Computed values

compound & space group & system & measured & method & remark & result \\
\hline
Y2Ge3N4O3 & - & (100) slab, about 8 Å thick (on the ordered crystal's own axes), with P for the outermost N & - & DFT (PBEsol) & - & calculated band gap 0.2 eV \\
B20 PtAl & P213 & - & - & MEAM (force field) & - & volume 15 Å³/atom \\
Ni3CoFe2 & Cmmm & (010) face, 20.9 Å film & - & r2SCAN+rVV10 & - & density of states within about 0.2 eV of the Fermi level 0.625 states/eV per atom; spin polarisation near the Fermi level -53.30 %; largest spin moment on one atom 3.254 μB \\
CdZn2Te3 & Cmc2_1 & (100) face, 19.7 Å film & - & HISS & - & calculated smallest direct gap 2.634 eV \\
MgSr3P & Pm-3m & neutral Mg vacancy, 40-atom cell, from the pure elements & - & HSE06 hybrid DFT & doubtful: it includes the strain energy of another functional's geometry & defect formation energy 0.3 eV \\
W2Te5Se & P1 & - & - & HSE06 hybrid DFT & - & calculated band gap 0.0 eV \\
Rh2YAs2 & P4/nmm & (100) face, 8.3 Å film & - & PET-MAD-S 1.6 (machine-learned potential) & - & surface energy 0.9 J/m2 \\
ZrTe2 & P6_3mc & substitutional As on the Te site (site 2 of 2), 1 in 16 & - & DFT-LDA & doubtful: it includes the strain energy of another functional's geometry & substitution energy 0.7 eV \\
CdBr2 & P6_3mc & - & - & PET-MAD-S 1.6+D3(BJ) (machine-learned potential) & - & volume 29 Å³/atom \\
YFBr2 & - & two-dimensional structure & - & r2SCAN meta-GGA & - & ionization energy 7.8 eV \\
K2NiF4-type SnBa2O4 & - & substitutional Pd on the Sn site, 1 in 5 & - & DFT-LDA & doubtful: it includes the strain energy of another functional's geometry & substitution energy 4.0 eV \\
PtRhRu3 & P3m1 & - & - & r2SCAN+D3(BJ)-ATM & - & density of states within about 0.4 eV of the Fermi level 1.041 states/eV per atom \\
Mg2B & P-3m1 & substitutional Ga on the B site, 1 in 18 & - & HSE06 hybrid DFT & - & density of states within about 0.4 eV of the Fermi level 0.257 states/eV per atom \\
Cu3Si & - & (0001) slab, about 8 Å thick, with Ag for the outermost Cu & - & HSE06 hybrid DFT & doubtful & density of states within about 0.2 eV of the Fermi level 0.315 states/eV per atom \\
Al3Co2Mn & P4/mmm & - & - & AM05 & - & density of states within about 0.4 eV of the Fermi level 0.551 states/eV per atom; spin polarisation near the Fermi level -22.42 %; largest spin moment on one atom 1.941 μB \\
GeSe2 & I-42d & S substituting for Se, 1 in 32 & undoped GeSe2 (P21/c): band gap 2.74 eV (at an unstated temperature) & HSE06 hybrid DFT & - & calculated widest gap near the Fermi level 2.671 eV; calculated gap between filled and empty levels 2.671 eV \\
TlPd2Se3 & P-3m1 & substitutional Cd on the Tl site, 1 in 6 & - & MACE-MPA-0+D3(BJ) (machine-learned potential) & - & substitution energy 0.1 eV \\
CuPd2Fe & P4/mmm & - & - & r2SCAN meta-GGA & - & lattice constant a 2.777 Å; lattice constant c 7.004 Å; density 10.21 g/cm³; mean distance to the nearest neighbour 2.629 Å; shortest distance between two atoms 2.626 Å \\
Cu2TeBr6 & R-3 & two-dimensional structure, 2 layers & - & rVV10 & - & electron affinity 4.9 eV \\
Pt6CoFe & Fm-3m & - & - & HISS & - & net moment 1.1 μB/atom \\
Ga4In8Sb5P7 & C2 & - & - & r2SCAN meta-GGA & - & volume 27 Å³/atom \\
Ga3Al3PAs5 & P1 & Si substituting for As (site 2 of 5), 1 in 10 & - & r2SCAN+D3(BJ) & doubtful: it includes the strain energy of another functional's geometry & substitution energy 2.2 eV \\
InAg2BSe4 & I-4 & - & - & r2SCAN meta-GGA & - & volume 23 Å³/atom \\
Ir2TaZr & P4/mmm & neutral Ir vacancy, 32-atom cell & - & r2SCAN meta-GGA & - & density of states within about 0.4 eV of the Fermi level 0.671 states/eV per atom \\
HfNb2N & P4/nmm & - & - & DFT-LDA & doubtful: it includes the strain energy of another functional's geometry & energy of formation -1.0 eV/atom \\
CaSr4Ba7 & P-3m1 & (10-10) face, 11.7 Å film & - & DFT (PBEsol) & - & surface energy 0.4 J/m2 \\
Ga2Rh4La3 & C2/m & (010) face, 6.3 Å film & - & DFT (PBEsol) & - & surface energy 1.3 J/m2 \\
Sn3Ni & P6_3/m & (10-10) face, 12.2 Å film & - & HSE03 & - & calculated band gap 0.0 eV \\
ThNa2K2O4 & C2/m & - & - & r2SCAN+D3(BJ)-ATM & - & energy of formation -2.4 eV/atom \\
Na5BrI4 & I4/mmm & - & - & PET-MAD-S 1.6 (machine-learned potential) & without LO-TO splitting & top optical phonon 187 cm-1 \\
GaRu4Sc5 & P4/mmm & - & - & OFR2 & - & density of states within about 0.4 eV of the Fermi level 0.725 states/eV per atom \\
RhLaGe & I4_1md & (110) face, 7.6 Å film & - & HSE06 hybrid DFT & - & density of states within about 0.2 eV of the Fermi level 0.479 states/eV per atom \\